Calculated properties

Compound  Symmetry  System  expt.  Theory  Remark  Result
MoRh  P4/mmm  -  -  MACE-MPA-0 (machine-learned potential)  -  volume 14.8 Å³/atom
hcp magnesium  -  -3.6% strain along [11-20], no Poisson relaxation  -  r2SCAN+D3(BJ)  doubtful  energy relative to the unstrained cell 7.579 meV/atom
La2AgIn3  Cm  -  -  SG4  -  density of states within about 0.2 eV of the Fermi level 0.738 states/eV per atom
AlSCl  P3m1, No. 156  uniaxial strain ∥ [1-100]: +0.5%  -  HSE06+D3  without LO-TO splitting  highest zone-center phonon frequency 589 cm-1
K3Ag3P2  R-3m  -  -  r²SCAN  -  lowest optical phonon at the zone centre (negative if imaginary) 66.32 cm⁻¹; mean electronic relative permittivity 6.823; long-wavelength refractive index (mean over directions) 2.612
In₅Ga₂P₇  I-4m2, No. 119  -  -  HSE  -  calculated band gap 1.57 eV
In2TlAl2Sb5  Imm2  at 3 GPa  -  r²SCAN  -  calculated band gap 0.55 eV
GeSi2  P-3m1  at 1 GPa  -  MS1  -  volume 20.6 Å³/atom
Cd₃Pt₄Al  I4/mmm, No. 139  -  -  PET-OMAD-S (machine-learned potential)  -  formation energy -0.48 eV/atom
zinc selenide  -  +3.38% shear, axes [110] and [001]  -  vdW-DF-C09  -  energy relative to the unstrained cell 2.776 meV/atom; shear stress 1.119 GPa
Cs₂SrF₄  I4/mmm, No. 139  (001) biaxial strain, ε = -0.5%  -  HISS+SOC  without LO-TO splitting  highest zone-center phonon frequency 376 cm-1
NiSn  P6₃/mmc, No. 194  -  volume = 18.18 Å³/atom (diffraction)  GGA-PBEsol  -  volume 16.8 Å³/atom